compound & symmetry & case & theory & remark & result & observed \\
\hline
ThCuAsO (100) surface & P4/nmm, No. 129 & film thickness 7.9 Å & HSE06 & doubtful: it includes the strain energy of another functional's geometry & specific surface energy 1.39 J/m² & - \\
BaSrMgTaO6 & F-43m & - & PBEsol & - & DOS within ~0.4 eV of E_F 0.686 states/eV per atom & - \\
Ca2HfIr3 & P63/mmc, No. 194 & neutral hafnium vacancy, 36-atom host supercell, chemical potentials taken from the elemental phases & HSE06 & doubtful: it includes the strain energy of another functional's geometry & formation energy E_f 3.89 eV & - \\
CaSn2Br6 & C2/m & - & optB86b-vdW & - & theoretical largest energy gap near the Fermi level 2.314 eV; theoretical occupied-unoccupied gap 2.314 eV & - \\
Ca4Al3Si & Pmm2 & - & r²SCAN & - & lattice parameter along the a axis 4.296 Å; lattice parameter b 4.425 Å; cell length c 11.42 Å & - \\
HfMnO4 & P2/c & (010) surface, 10.3 Å film & CHGNet 0.3.0 (machine-learned potential) & not the ground state & specific surface energy 0.80 J/m² & - \\
moganite (SiO2) & C2/c & - & PBEsol & - & lattice parameter along the a axis 13.90 Å; lattice parameter b 4.928 Å; cell length c 8.795 Å; theoretical density 2.552 g/cm³; average distance from each atom to its closest neighbor 1.620 Å; lattice angle β of the conventional cell 128.9 degrees & SiO2 (phase not stated): density = 2.65 g/cm³ (crystalline) \\
Re2SSe3 & P-1, No. 2 & - & r2SCAN+D3(BJ)-ATM+SOC & doubtful: it includes the strain energy of another functional's geometry & E_form -0.52 eV/atom & - \\
Cd6S5O & R3, No. 146 & - & HSE06 & - & theoretical density 4.948 g/cm³; average distance from each atom to its closest neighbor 2.408 Å; lattice parameter along the a axis 7.064 Å; cell length c 19.82 Å; average distance between O and its 4 nearest neighbours 2.250 Å; average distance between S and its 4 nearest neighbours 2.548 Å & - \\
Sc3GaAl2N6 & Pm, No. 6 & neutral scandium-on-aluminum antisite (site 2 of 2), 24-atom host supercell, chemical potentials taken from the elemental phases & PBEsol & - & formation energy E_f -1.47 eV & - \\
CdZn2S2Te & P3m1, No. 156 & - & PBEsol & - & volume 23.9 Å³ per atom & - \\
TiNb3 (110) surface & Fm-3m, No. 225 & film thickness 4.6 Å & HSE06 & - & work function Φ 4.48 eV & - \\
1T-titanium(IV) selenide & P-3m1, No. 164 & - & HSE06 & - & DOS within ~0.4 eV of E_F 0.162 states/eV per atom & - \\
USeO5 & P21/m, No. 11 & freestanding sheet, N = 2 layers & r2SCAN+D3(BJ)-ATM & - & harmonic mean of the directional hole effective masses 2.928 m0 & - \\
TiV3In2 & Amm2 & - & PET-OMat-S (machine-learned potential) & - & S-wave velocity of the polycrystalline material 2.917 km s⁻¹; Debye temperature from elastic constants 377.1 K & - \\
CuAlSeTe (010) surface & Cc, No. 9 & film thickness 12.2 Å & WC & - & electron affinity χ 3.72 eV & - \\
Mg2PtAg3O6 & - & (010)-oriented film, ~14 Å thick ({11-20} of the parent hexagonal lattice), outermost Mg replaced by Ba & PBEsol & - & work function Φ 2.70 eV & - \\
FeAl3Si2 & Pbcn, No. 60 & bismuth substitutional on silicon, sublattice concentration 1/8 & r2SCAN+rVV10 & - & substitution energy E_sub 1.77 eV & - \\
TaNi2AlGe2 & I4mm, No. 107 & - & PBEsol & - & DOS within ~0.4 eV of E_F 0.415 states/eV per atom; highest zone-center phonon frequency of the computed cell 324.5 cm-1 & - \\
CoPd & - & (0001)-oriented film, t_film ≈ 8 Å, surface ∥ parent {111}_cubic, outermost Pd → Ru & LDA & - & theoretical energy band gap 0.00 eV & - \\
KCu2NbSe4 & Pm, No. 6 & tellurium substitutional on selenium (next to 1 Cu and 1 Nb), sublattice concentration 1/16 & HSE06 & - & theoretical largest energy gap near the Fermi level 2.270 eV; theoretical occupied-unoccupied gap 2.270 eV & - \\
RuRh2Pt & I-4m2, No. 119 & - & PET-OMAD-S (machine-learned potential) & - & G_H 177.0 GPa; Hill-averaged Young's modulus 443.8 GPa; single-crystal elastic constant C11 494.0 GPa; single-crystal elastic constant C12 200.7 GPa; single-crystal elastic constant C13 207.1 GPa; single-crystal elastic constant C33 484.7 GPa & - \\
BaClBr & Pnma, No. 62 & neutral chlorine-on-bromine antisite, 24-atom host supercell, chemical potentials taken from the elemental phases & HSE06 & - & formation energy E_f -0.38 eV & - \\
Ru2GeSi & Fm-3m, No. 225 & - & PBEsol & - & volume 12.9 Å³ per atom & - \\
rutile-type iridium(IV) oxide (101) surface & - & film thickness 5.2 Å & LDA & - & work function Φ 5.64 eV & - \\
Cu2SnS3 (dicopper tin trisulfide) & Cmc21, No. 36 & (100) slab, film thickness 11.4 Å & LDA & - & VBM depth below vacuum 5.16 eV & Cu2SnS3 (Cc): ionisation energy = 5.18 eV (powder, photoemission yield spectroscopy) \\
Mg2Pt3Pd8 (010) surface & P-1, No. 2 & film thickness 11.8 Å & PBEsol & - & work function Φ 4.58 eV & - \\
Ba4Sc2TaSnO12 & I4/mmm, No. 139 & - & HSE06 & - & volume 14.1 Å³ per atom & - \\
Sr2HgGe & Fm-3m & (110) surface, 10.9 Å film & HSEsol+SOC & - & electron affinity χ 2.75 eV & - \\
1T-PtS2 & P-3m1 & Ta substituting for Pt, 1 in 9 & r2SCAN+rVV10 & - & lattice parameter along the a axis 3.533 Å; cell length c 5.357 Å; average bond length at the dopant site (6 nearest neighbors) 2.485 Å; change in cell volume per atom 3.048 % & - \\
Sc5SnBi4 & I4/m, No. 87 & - & vdW-DF3-opt2 & - & DOS within ~0.2 eV of E_F 0.325 states/eV per atom & - \\
In6P2As3Sb & P2/m, No. 10 & neutral phosphorus vacancy, 24 atoms/cell & HSE12 & - & DOS within ~0.4 eV of E_F 0.252 states/eV per atom & - \\